Calculated properties

Compound	Space group	Functional	E_form [eV/atom]	experiment
CsLaP4O12	P21	B3LYP	-2.6	-
C15 Al2Sc	Fd-3m, cubic	DFT-LDA	-0.5	formation enthalpy -141.6 kJ/mol, or -0.4892 eV/atom (reaction calorimetry)
tetragonal Ag2Sc	I4/mmm, tetragonal	vdW-DF3-opt2	-0.3	-
AlNb4C3 MAX phase	-	r2SCAN0	-0.7	-
ZnCo2O4	Fd-3m	BEEF-vdW	-1.2	-
corundum-type V2O3	R-3c	LAK	-2.7	formation enthalpy -1219.6 kJ/mol (rhombohedral, 298 K)
Y3Ga5O12	Ia-3d	HSE06 hybrid DFT	-2.7	-
monoclinic ZnNa2Ge2S6	Cc, monoclinic	optB86b-vdW	-0.8	-
monoclinic tantalum tetrachloride	C2/m, monoclinic	DFT-LDA	-1.6	formation enthalpy -705 kJ/mol (monoclinic, 298 K)
NdTe2	P4/nmm	rVV10	-1.2	-
Cr5Ge3	I4/mcm	optB86b-vdW	0.0	-
schafarzikite (FeSb2O4)	-	optB88-vdW	-1.3	-
tetragonal Pb2CsBr5	-	r2SCAN+D3	-1.3	-
NaCl-type gadolinium nitride	-	HSE06 hybrid DFT	-1.6	formation enthalpy -331 kJ/mol, or -1.72 eV/atom (rock salt)
L10 IrNb	-	OFR2	-0.6	-
tetragonal AlRe2	I4/mmm, tetragonal	r2SCAN+rVV10, corrected for spin-orbit coupling	-0.3	-
Heusler Ni2HfAl	Fm-3m	vdW-DF2	-0.6	formation enthalpy -232.8 kJ/mol (high-temperature direct synthesis calorimetry)
orthorhombic CuMg2	Fddd, orthorhombic	rVV10	-0.1	formation enthalpy -6.95 kcal/mol (298 K)
orthorhombic silicon phosphide	-	DFT (PBE)	-0.2	formation enthalpy -62 kJ/mol (298 K, relative to white phosphorus)
V2Ta Laves phase	Fd-3m, cubic	r2SCAN, corrected for spin-orbit coupling	-0.1	-
cubic lutetium nitride	Fm-3m, cubic	r2SCAN+D4	-2.1	formation enthalpy -339 kJ/mol (rock salt)
InSb2Se4Br	C2/m	r2SCAN meta-GGA	-0.5	-
Heusler AlTaNi2	-	OFR2	-0.5	-
cubic Os4LaSb12	Im-3, cubic	r2SCAN meta-GGA	-0.3	-